1. BaPtO3 (Cmcm): hybrid DFT (HSE06) calculated smallest direct gap 2.434 eV
2. Co2WGe3 (P-4m2): MACE-MPA-0 (machine-learned potential) volume 15.2 Å³/atom
3. GeCl3 (R-3), under an applied pressure of 3 GPa: r²SCAN+D3(BJ) onset of strong absorption (10 per μm) 4.093 eV, reflectance at 589 nm 10.98 %, refractive index at 589 nm 1.991, extinction coefficient at 589 nm 0.000, refractive index at 193 nm 1.975, extinction coefficient at 193 nm 0.905
4. Ga5Bi2AsSb2 (I-4m2): DFT (r2SCAN) reflectance at 589 nm 42.07 %, refractive index at 589 nm 3.706, extinction coefficient at 589 nm 1.856, refractive index at 193 nm 0.859, extinction coefficient at 193 nm 2.266
5. BeSnPSb (Cc): PBE0 calculated band gap 1.28 eV
6. LiCoSi2O6 (R3): CHGNet 0.3.0 (machine-learned potential) bulk modulus 197 GPa
7. MgPd6Ga (P4/mmm): DFT (PBEsol) elastic constant C33 199.6 GPa, elastic constant C44 77.19 GPa, Poisson's ratio (Hill average) 0.378
8. Bi2WO6 (Aea2), (001) plane strained biaxially by -1.5%: SCAN calculated band gap 2.51 eV
9. VPd5 (Cmmm): PBEsol+SOC density of states within about 0.2 eV of the Fermi level 1.068 states/eV per atom, largest spin moment on one atom 0.802 μB, largest orbital moment on one atom, in size 0.013 μB
10. MnFe3Ni8 (Fmmm), +1.5% shear, axes [001] and [010]: DFT (r2SCAN) density of states within about 0.4 eV of the Fermi level 0.656 states/eV per atom, spin polarisation near the Fermi level -56.43 %, largest spin moment on one atom 3.635 μB, energy relative to the unstrained cell 1.017 meV/atom, shear stress 1.941 GPa
11. MnRh2WO8 (Cmmm), (100) plane strained biaxially by -1.2%: OFR2 density of states within about 0.4 eV of the Fermi level 0.386 states/eV per atom, spin polarisation near the Fermi level 14.13 %, largest spin moment on one atom 2.725 μB
12. ZrW3 (Immm): DFT (PBEsol) (remark: without LO-TO splitting) highest zone-center phonon 265 cm-1
13. CO (Pnma), under an applied pressure of 2 GPa: HSE06+BSE binding energy of the lowest direct exciton 3.131 eV, energy of the lowest bright exciton 3.756 eV, refractive index at 589 nm with excitons 1.625 [observed: CO (P213): refractive index = 1.3 (film, at 632.8 nm, 20 K, laser interferometry)]
14. MnFe5CoGe (P2/m), +3% biaxial strain in the (100) plane: DFT (PBEsol) spin polarisation near the Fermi level 0.21 %, largest spin moment on one atom 2.448 μB, energy relative to the unstrained cell 25.39 meV/atom, mean in-plane stress, positive in tension 11.44 GPa
15. SrAl6Zn4 (P-6m2): MACE-MPA-0 (machine-learned potential) (remark: without LO-TO splitting) highest zone-center phonon 278 cm-1
16. Cr3VAl4 (P4/mmm): DFT (PBEsol) magnetic moment 1.04 μB/atom